Simulation summary

[Stillinger-Weber (force field)] ZnCd₃SeTe₃ (#160): average volume per atom = 30.9 A^3/atom
[PET-OMat-S (machine-learned potential)] ScY₂BN₄ (#25): average volume per atom = 14.0 A^3/atom
[DFT-r2SCAN] PbZrO3 (P4mm): average volume per atom = 14.6 A^3/atom [expt.: PbZrO3 (Pbam): volume 14.25 Å³/atom (300 K, diffraction)]
[DFT-PBEsol] V₃Nb₂Ta₂N₇ (#12), (001) plane strained biaxially by +1.2%: average volume per atom = 9.8 A^3/atom
[DFT-PBEsol] CuMnSb (I-4m2), -4.5% uniaxial strain along [100]: average volume per atom = 17.6 A^3/atom
[RPBE] cubic AlAs: average volume per atom = 24.1 A^3/atom [expt.: volume 22.67 Å³/atom (diffraction)]
[PET-MAD-S 1.6 (machine-learned potential)] TaVC₂ (#174), at a pressure of 5 GPa: average volume per atom = 10.7 A^3/atom
[DFT-r2SCAN] ilmenite-type SnMnO₃ (#148), (0001) plane strained biaxially by -0.75%: average volume per atom = 12.0 A^3/atom [expt.: unstrained SnMnO3 (R-3): volume 12.02 Å³/atom (diffraction)]
[rVV10] SnMgS₂ (#129), at a pressure of 6 GPa: average volume per atom = 21.6 A^3/atom
[DFT-PBEsol] Cr₂AgNaF₈ (#71): average volume per atom = 13.6 A^3/atom
[MACE-MPA-0 (machine-learned potential)] Zn₇Li (#187): average volume per atom = 14.7 A^3/atom
[DFT-r2SCAN] TaZrSr₂O₆ (#123): average volume per atom = 13.7 A^3/atom